At the PBEsol level, La1 P4 Sc1 Y2 [Imma] (Imma order with 46% unlike pairs) shows a ΔE relative to the P2/m configuration of 0.012 meV/atom.
According to vdW-DF-C09, As1 Cu3 Se4 [P-43m] (-3% uniaxial strain along [001]) has a near-Fermi-level density of states (DOS, window half-width ≈ 0.2 eV) of 0.490 states/eV per atom, an E(ε) − E(0) of 1.680 meV/atom and a stress along the uniaxial loading direction (positive for tension) of -0.801 GPa.
According to PBEsol, Al2 In2 N5 Y1 [I-4m2] has a V/N of 13.7 Å3/atom.
At the optPBE-vdW level, CoPdPt6Ge4 [Pm] shows a V/N of 15.7 Å3/atom.
According to HSE12s+SOC, Ir4 Mg1 Sc1 [F-43m] (+1% uniaxial strain along [111]) has a near-Fermi-level density of states (DOS, window half-width ≈ 0.2 eV) of 0.703 states/eV per atom.
At the r²SCAN level, In5GaAl2N4Sb4 [Pm] shows a V/N of 22.3 Å3/atom.
At the HSE06 level, NbCo2 [P63/mmc] (-1.6% biaxial strain in the (0001) plane) shows a near-Fermi-level density of states (DOS, window half-width ≈ 0.4 eV) of 0.469 states/eV per atom, a DOS spin polarization near EF of -7.81 % and a highest spin magnetic moment among all atomic sites of 2.030 μB.
At the PET-MAD-S 1.6 (machine-learned potential) level, Al1 Li1 Se4 Zn2 [I-4] shows a Hill shear modulus of 25.73 GPa, a Hill-averaged Young's modulus of 65.94 GPa, a stiffness matrix element C11 of 71.78 GPa, a stiffness matrix element C12 of 39.86 GPa, a stiffness matrix element C13 of 38.87 GPa and a stiffness matrix element C33 of 73.75 GPa.
At the HSE06 level, Cs2AuBi [Cmcm] (+1.5% biaxial strain in the (100) plane) shows a longest Bi–X distance (X = first-shell neighbor) of 2.754 Å and an εzz (z normal to the (100) plane) of -0.661 %.
According to HSE06, NaBiZr2O6 [C2/m] has a CBM effective mass of 1.46 m_e.
According to LDA, C4H4TlI3N2 [P-1] (+1.5% uniaxial strain along [010]) (remark: doubtful) has a CBM effective mass of 2.24 m_e.
At the LDA level, Ag1 Ga1 Hg2 S4 [I-42m] (remark: without LO-TO splitting) shows a maximum zone-center phonon frequency (no LO-TO splitting) of 346 cm⁻¹.
According to HSE06, Mn1 Os4 V5 [P4/mmm] has a near-Fermi-level density of states (DOS, window half-width ≈ 0.2 eV) of 0.917 states/eV per atom.
At the HSE06 level, Al5 As1 N4 [R-3m] shows a formation energy from the elements of -0.87 eV/atom.
At the r²SCAN level, PtCoO2 delafossite (+3% uniaxial strain along [0001], other dimensions held) shows a calculated E_gap of 0.00 eV. In the lab, unstrained PtCoO2 (delafossite 3R, R-3m) shows a band gap of 0 eV (metallic, no gap).
According to HSE06, LiMgPtBi [F-43m] has a formation energy from the elements of -0.58 eV/atom.
At the rev-vdW-DF2 level, Al1 O2 [P-1] shows a Hill shear modulus of 27.47 GPa, a Hill-averaged Young's modulus of 69.28 GPa and a VRH Poisson's ratio of 0.261.
At the RPA@r2SCAN level, Co1 Ge1 Sn2 Sr1 [I4mm] shows a formation energy from the elements of -0.35 eV/atom.
According to PBEsol, Al3 As1 B1 Sb3 [P3m1] has a near-Fermi-level density of states (DOS, window half-width ≈ 0.2 eV) of 0.093 states/eV per atom.
At the HSE06 level, In1 Nb3 [P4/mmm] shows a near-Fermi-level density of states (DOS, window half-width ≈ 0.2 eV) of 0.433 states/eV per atom, a Hill shear modulus of 66.89 GPa, a Hill-averaged Young's modulus of 175.3 GPa, a stiffness matrix element C11 of 253.1 GPa, a stiffness matrix element C12 of 123.6 GPa and a stiffness matrix element C13 of 111.4 GPa.
According to PBEsol, Ga1 Gd1 Rh1 [P-62m] has a near-Fermi-level density of states (DOS, window half-width ≈ 0.2 eV) of 0.663 states/eV per atom, a DOS spin polarization near EF of -6.31 % and a highest spin magnetic moment among all atomic sites of 6.802 μB.
At the DD-r2SCANH level, Ba2Sr4TiO8 [I4/mmm] shows a calculated E_gap of 4.84 eV.
According to HSE06, Ca2YTe3 [P-3m1] has a calculated E_gap of 0.00 eV.
At the LDA level, n-decane (C10H22) shows a calculated minimum direct band gap of 6.199 eV.